| Compound | Symmetry | Functional | Cell volume per atom [A^3/atom] | measured |
|---|---|---|---|---|
| BaThO3 | Imma | r²SCAN | 18.4 | BaThO3 (Pm-3m): volume 17.98 Å³/atom (diffraction) |
| Ag4P2O7 | Fmm2 | r²SCAN | 14.8 | - |
| monoclinic O3PdSe | No. 11 | r2SCAN+rVV10 | 15.0 | volume 15.14 Å³/atom (193 K, diffraction) |
| hexagonal Cl3LiSr | No. 194 | r2SCAN+rVV10 | 20.9 | - |
| monoclinic Cd2O7P2 | No. 12 | r2SCAN+U | 12.5 | Cd2O7P2 (P-1): volume 12.12 Å³/atom (292 K, diffraction) |
| tetragonal Ga2GeSe | No. 122 | r²SCAN | 23.8 | - |
| cubic H3Ti4 | No. 221 | GGA-PBE | 10.4 | - |
| double perovskite Br6Cs2CuIn | - | r2SCAN+rVV10 | 30.6 | - |
| orthorhombic Au2Hg3S4 | No. 23 | r2SCAN+rVV10 | 24.5 | - |
| monoclinic CrH5N2 | No. 15 | r²SCAN | 8.5 | - |
| CaSiF6 | R-3 | GGA-PBE | 15.4 | - |
| monoclinic LuO6Sr2Ta | No. 12 | HSE | 13.8 | - |